Computed values

## tetragonal Mn5SiB2 (space group No. 140)
r²SCAN results
net magnetization: 1.2 μB/atom
experiment: saturation moment per atom 0.7664 μB (polycrystal, 5 K, SQUID magnetometry)

## trigonal GdTiSbO6 (space group No. 149)
r²SCAN results
shear modulus μ: 70 GPa
Young's modulus of elasticity: 184 GPa

## InSiTe3 (space group R-3)
HSE06+D3 results
net magnetization: 0.0 μB/atom

## perovskite GdTiO3
r²SCAN results
volume per atom: 12 Å^3/atom